Simulation summary

compound & space group & method & mean atomic volume [Å³/atom] & expt. \\
\hline
Pb2TiSnO6 & Fm-3m & PBE+U & 13 & - \\
Ti$_{2}$FeCo$_{2}$Ga & Cmcm, No. 63 & SevenNet-0 (machine-learned potential) & 13 & - \\
alpha-quartz GeO$_{2}$ & - & LDA & 13 & volume 13.53 Å³/atom (diffraction) \\
TaNbC$_{2}$ & P$\bar{6}$m2, No. 187 & PBEsol & 13 & - \\
Li$_{3}$N & P6/mmm, No. 191 & PET-OMat-S (machine-learned potential) & 11 & volume 11.36 Å³/atom (diffraction) \\
HfO2 & Pca21 & PBE & 11 & HfO2 (P21/c): volume 11.53 Å³/atom (diffraction) \\
PdNi & P$\bar{3}$m1, No. 164 & MEAM (force field) & 13 & - \\
HfVO$_{4}$ & P2$_{1}$/c, No. 14 & PBEsol & 11 & - \\
Sn$_{2}$GeSeTe$_{2}$ & P3m1, No. 156 & PBEsol & 28 & - \\
RhRu$_{3}$ & P$\bar{6}$m2, No. 187 & SevenNet-0 (machine-learned potential) & 14 & - \\
Mg$_{5}$Zn$_{3}$ & Amm2, No. 38 & SevenNet-l3i5 (machine-learned potential) & 19 & - \\
wakefieldite (YVO$_{4}$) & - & PBEsol & 13 & volume 13.28 Å³/atom (diffraction) \\